{"compound": "LaBiAl2O6", "space_group": "R3", "method": "DFT-PBEsol", "crystallographic density Dx [g/cm^3]": 7.625, "mean nearest-neighbour (NN) spacing [angstrom]": 2.001, "lattice parameter along the a axis [angstrom]": 5.359, "c [angstrom]": 13.08, "Bi–neighbour distance averaged over the 6 closest atoms [angstrom]": 2.428, "La–neighbour distance averaged over the 6 closest atoms [angstrom]": 2.545}
{"compound": "trigonal ordered MgSn0.75Si0.25N2", "space_group": "#156", "method": "DFT-PBE", "crystallographic density Dx [g/cm^3]": 4.562, "mean nearest-neighbour (NN) spacing [angstrom]": 1.956, "lattice parameter along the a axis [angstrom]": 6.737, "c [angstrom]": 5.496, "mean nearest-neighbour (NN) separation for silicon [angstrom]": 1.678, "mean nearest-neighbour (NN) separation for tin [angstrom]": 2.003}
{"compound": "cubic Ag3NO4", "space_group": "#218", "method": "DFT-PBE", "crystallographic density Dx [g/cm^3]": 6.394, "mean nearest-neighbour (NN) spacing [angstrom]": 1.776, "lattice parameter along the a axis [angstrom]": 5.931, "N–neighbour distance averaged over the 4 closest atoms [angstrom]": 1.402}
{"compound": "orthorhombic TiNb2C3", "space_group": "#71", "method": "DFT-PBEsol", "crystallographic density Dx [g/cm^3]": 7.004, "mean nearest-neighbour (NN) spacing [angstrom]": 2.185, "lattice parameter along the a axis [angstrom]": 3.115, "unit cell dimension b [angstrom]": 4.397, "c [angstrom]": 9.337, "Ti–neighbour distance averaged over the 6 closest atoms [angstrom]": 2.184}
{"compound": "monoclinic TiVSiGe", "space_group": "#8", "method": "DFT-PBEsol", "crystallographic density Dx [g/cm^3]": 5.808, "mean nearest-neighbour (NN) spacing [angstrom]": 2.591, "lattice parameter along the a axis [angstrom]": 5.708, "unit cell dimension b [angstrom]": 8.117, "c [angstrom]": 5.692, "β angle of the conventional unit cell [°]": 120.1}
{"compound": "K2Na2Pb2PN3", "space_group": "Fmm2", "method": "DFT-PBE", "crystallographic density Dx [g/cm^3]": 4.233, "mean nearest-neighbour (NN) spacing [angstrom]": 2.503, "lattice parameter along the a axis [angstrom]": 8.400, "unit cell dimension b [angstrom]": 8.451, "c [angstrom]": 13.52, "N–neighbour distance averaged over the 4 closest atoms [angstrom]": 2.376}
{"compound": "monoclinic ordered GaS0.25Se0.75", "space_group": "#8", "method": "r2SCAN+D3(BJ)", "crystallographic density Dx [g/cm^3]": 4.780, "mean nearest-neighbour (NN) spacing [angstrom]": 2.406, "lattice parameter along the a axis [angstrom]": 32.54, "unit cell dimension b [angstrom]": 3.711, "c [angstrom]": 6.425, "β angle of the conventional unit cell [°]": 101.1}
{"compound": "Sn3Si2GeO12", "space_group": "P2", "method": "DFT-PBE", "crystallographic density Dx [g/cm^3]": 4.181, "mean nearest-neighbour (NN) spacing [angstrom]": 1.752, "lattice parameter along the a axis [angstrom]": 5.889, "unit cell dimension b [angstrom]": 5.370, "c [angstrom]": 8.572, "β angle of the conventional unit cell [°]": 97.45}
{"compound": "monoclinic MgPdPt2N3F3", "space_group": "#6", "method": "DFT-PBE", "crystallographic density Dx [g/cm^3]": 7.486, "mean nearest-neighbour (NN) spacing [angstrom]": 1.941, "lattice parameter along the a axis [angstrom]": 6.276, "unit cell dimension b [angstrom]": 3.070, "c [angstrom]": 7.628, "β angle of the conventional unit cell [°]": 110.7}
{"compound": "Ca3NP", "space_group": "Pnma", "method": "DFT-PBEsol", "crystallographic density Dx [g/cm^3]": 2.697, "mean nearest-neighbour (NN) spacing [angstrom]": 2.486, "lattice parameter along the a axis [angstrom]": 6.655, "unit cell dimension b [angstrom]": 9.329, "c [angstrom]": 6.554, "P–neighbour distance averaged over the 12 closest atoms [angstrom]": 3.308, "experiment": "a = 6.709, b = 9.452, c = 6.658 Å (powder X-ray diffraction, on the paper's own axes)"}
{"compound": "monoclinic ordered LiAl0.75Ga0.25O2", "space_group": "#5", "method": "DFT-PBE", "crystallographic density Dx [g/cm^3]": 2.905, "mean nearest-neighbour (NN) spacing [angstrom]": 1.826, "lattice parameter along the a axis [angstrom]": 7.422, "unit cell dimension b [angstrom]": 7.452, "c [angstrom]": 6.333, "β angle of the conventional unit cell [°]": 90.17}
{"compound": "hexagonal PbVSe3", "space_group": "#194", "method": "DFT-PBE", "crystallographic density Dx [g/cm^3]": 7.021, "mean nearest-neighbour (NN) spacing [angstrom]": 2.683, "lattice parameter along the a axis [angstrom]": 6.930, "c [angstrom]": 5.631, "Pb–neighbour distance averaged over the 12 closest atoms [angstrom]": 3.441}
{"compound": "YTaO4", "space_group": "P21", "method": "DFT-PBEsol", "crystallographic density Dx [g/cm^3]": 7.880, "mean nearest-neighbour (NN) spacing [angstrom]": 2.036, "lattice parameter along the a axis [angstrom]": 5.134, "unit cell dimension b [angstrom]": 5.180, "c [angstrom]": 5.338, "β angle of the conventional unit cell [°]": 97.61, "experiment": "YTaO4 (phase not stated): density 7.5 g/cm³ (Nb-activated phosphor)"}
{"compound": "hexagonal Y3Fe2", "space_group": "#176", "method": "DFT-PBEsol", "remark": "doubtful", "crystallographic density Dx [g/cm^3]": 5.927, "lattice parameter along the a axis [angstrom]": 7.690}
{"compound": "rhombohedral In8PN3As4", "space_group": "#160", "method": "DFT-PBEsol", "crystallographic density Dx [g/cm^3]": 5.937, "mean nearest-neighbour (NN) spacing [angstrom]": 2.331, "lattice parameter along the a axis [angstrom]": 7.918, "c [angstrom]": 19.95, "P–neighbour distance averaged over the 4 closest atoms [angstrom]": 2.536, "N–neighbour distance averaged over the 4 closest atoms [angstrom]": 2.270}
{"compound": "monoclinic YSc2Al3N6", "space_group": "#8", "method": "DFT-r2SCAN", "crystallographic density Dx [g/cm^3]": 4.322, "mean nearest-neighbour (NN) spacing [angstrom]": 2.006, "lattice parameter along the a axis [angstrom]": 16.34, "unit cell dimension b [angstrom]": 3.128, "c [angstrom]": 5.361, "β angle of the conventional unit cell [°]": 105.4}
{"compound": "trigonal MgZn5S3Te3", "space_group": "#157", "method": "DFT-r2SCAN", "crystallographic density Dx [g/cm^3]": 4.666, "mean nearest-neighbour (NN) spacing [angstrom]": 2.439, "lattice parameter along the a axis [angstrom]": 7.101, "c [angstrom]": 6.765, "Mg–neighbour distance averaged over the 4 closest atoms [angstrom]": 2.623, "Zn–neighbour distance averaged over the 4 closest atoms [angstrom]": 2.508}
{"compound": "trigonal Sr3TaNb2O9", "space_group": "#164", "method": "DFT-r2SCAN", "crystallographic density Dx [g/cm^3]": 6.506, "mean nearest-neighbour (NN) spacing [angstrom]": 2.171, "lattice parameter along the a axis [angstrom]": 5.709, "c [angstrom]": 6.995, "Ta–neighbour distance averaged over the 6 closest atoms [angstrom]": 1.997, "Nb–neighbour distance averaged over the 6 closest atoms [angstrom]": 2.030}
{"compound": "tetragonal ordered Hf0.5Zr0.5SiO4", "space_group": "#119", "method": "DFT-PBEsol", "crystallographic density Dx [g/cm^3]": 5.811, "mean nearest-neighbour (NN) spacing [angstrom]": 1.713, "lattice parameter along the a axis [angstrom]": 6.590, "c [angstrom]": 5.973, "Zr–neighbour distance averaged over the 8 closest atoms [angstrom]": 2.194, "Hf–neighbour distance averaged over the 8 closest atoms [angstrom]": 2.179}
{"compound": "tetragonal ordered Hf0.25Zr0.75O2", "space_group": "#121", "method": "DFT-PBEsol", "crystallographic density Dx [g/cm^3]": 7.272, "mean nearest-neighbour (NN) spacing [angstrom]": 2.072, "lattice parameter along the a axis [angstrom]": 5.062, "c [angstrom]": 10.34, "Hf–neighbour distance averaged over the 4 closest atoms [angstrom]": 2.070, "Zr–neighbour distance averaged over the 4 closest atoms [angstrom]": 2.072}
{"compound": "monoclinic ordered Mg1.5Zn1.5Al2N4", "space_group": "#5", "method": "DFT-r2SCAN", "crystallographic density Dx [g/cm^3]": 4.045, "mean nearest-neighbour (NN) spacing [angstrom]": 1.940, "lattice parameter along the a axis [angstrom]": 10.75, "unit cell dimension b [angstrom]": 6.780, "c [angstrom]": 5.509, "β angle of the conventional unit cell [°]": 91.44}
{"compound": "orthorhombic Hf4TlSn2", "space_group": "#65", "method": "DFT-PBEsol", "crystallographic density Dx [g/cm^3]": 12.75, "mean nearest-neighbour (NN) spacing [angstrom]": 2.842, "lattice parameter along the a axis [angstrom]": 5.723, "unit cell dimension b [angstrom]": 9.870, "c [angstrom]": 5.329, "Tl–neighbour distance averaged over the 12 closest atoms [angstrom]": 3.059}
{"compound": "triclinic SnPbGe2Se2S2", "space_group": "#1", "method": "DFT-PBEsol", "crystallographic density Dx [g/cm^3]": 6.049, "mean nearest-neighbour (NN) spacing [angstrom]": 2.624, "lattice parameter along the a axis [angstrom]": 4.036, "unit cell dimension b [angstrom]": 5.821, "c [angstrom]": 8.109, "Ge–neighbour distance averaged over the 6 closest atoms [angstrom]": 2.829}
{"compound": "monoclinic ordered Si1.5Ge1.5N4", "space_group": "#5", "method": "DFT-PBE", "crystallographic density Dx [g/cm^3]": 4.614, "mean nearest-neighbour (NN) spacing [angstrom]": 1.773, "lattice parameter along the a axis [angstrom]": 9.430, "unit cell dimension b [angstrom]": 6.686, "c [angstrom]": 6.620, "β angle of the conventional unit cell [°]": 134.4}
{"compound": "monoclinic Mg2Zn3CdO6", "space_group": "#8", "method": "DFT-PBE", "crystallographic density Dx [g/cm^3]": 4.813, "mean nearest-neighbour (NN) spacing [angstrom]": 2.008, "lattice parameter along the a axis [angstrom]": 12.18, "unit cell dimension b [angstrom]": 3.338, "c [angstrom]": 7.941, "β angle of the conventional unit cell [°]": 104.5}
{"compound": "tetragonal CoCu", "space_group": "#123", "method": "DFT-PBE", "crystallographic density Dx [g/cm^3]": 8.853, "mean nearest-neighbour (NN) spacing [angstrom]": 2.463, "Cu–neighbour distance averaged over the 12 closest atoms [angstrom]": 2.536, "Co–neighbour distance averaged over the 12 closest atoms [angstrom]": 2.536}
{"compound": "orthorhombic ordered Hf0.25Ti0.75", "space_group": "#44", "method": "DFT-PBE", "crystallographic density Dx [g/cm^3]": 7.163, "mean nearest-neighbour (NN) spacing [angstrom]": 2.921, "lattice parameter along the a axis [angstrom]": 3.027, "unit cell dimension b [angstrom]": 9.501, "c [angstrom]": 5.192, "Hf–neighbour distance averaged over the 12 closest atoms [angstrom]": 2.984}
{"compound": "trigonal ordered Ba0.5Ca0.5Mg4Y", "space_group": "#156", "method": "DFT-PBEsol", "crystallographic density Dx [g/cm^3]": 2.775, "mean nearest-neighbour (NN) spacing [angstrom]": 3.198, "lattice parameter along the a axis [angstrom]": 6.169, "c [angstrom]": 9.979, "Ca–neighbour distance averaged over the 16 closest atoms [angstrom]": 3.634, "Ba–neighbour distance averaged over the 16 closest atoms [angstrom]": 3.677}
{"compound": "orthorhombic ordered Ga0.5Al0.5As0.25P0.75", "space_group": "#42", "method": "DFT-PBE", "crystallographic density Dx [g/cm^3]": 3.484, "mean nearest-neighbour (NN) spacing [angstrom]": 2.395, "lattice parameter along the a axis [angstrom]": 7.871, "unit cell dimension b [angstrom]": 7.871, "c [angstrom]": 11.12, "P–neighbour distance averaged over the 4 closest atoms [angstrom]": 2.392}
{"compound": "Sr2PbAl3Ge3H3", "space_group": "R3", "method": "DFT-r2SCAN", "crystallographic density Dx [g/cm^3]": 4.838, "mean nearest-neighbour (NN) spacing [angstrom]": 2.110, "lattice parameter along the a axis [angstrom]": 7.315, "c [angstrom]": 15.20, "Sr–neighbour distance averaged over the 3 closest atoms [angstrom]": 2.481, "Pb–neighbour distance averaged over the 3 closest atoms [angstrom]": 2.628}
{"compound": "orthorhombic ordered Cd0.5Hg0.5ZnPBr0.25Cl0.75", "space_group": "#42", "method": "DFT-PBEsol", "crystallographic density Dx [g/cm^3]": 5.048, "mean nearest-neighbour (NN) spacing [angstrom]": 2.401, "lattice parameter along the a axis [angstrom]": 8.156, "unit cell dimension b [angstrom]": 17.34, "c [angstrom]": 11.14, "Br–neighbour distance averaged over the 2 closest atoms [angstrom]": 2.614}
{"compound": "orthorhombic ordered InAlAs0.5P0.5Bi", "space_group": "#35", "method": "DFT-PBEsol", "crystallographic density Dx [g/cm^3]": 5.784, "mean nearest-neighbour (NN) spacing [angstrom]": 2.560, "As–neighbour distance averaged over the 4 closest atoms [angstrom]": 2.597, "P–neighbour distance averaged over the 4 closest atoms [angstrom]": 2.523}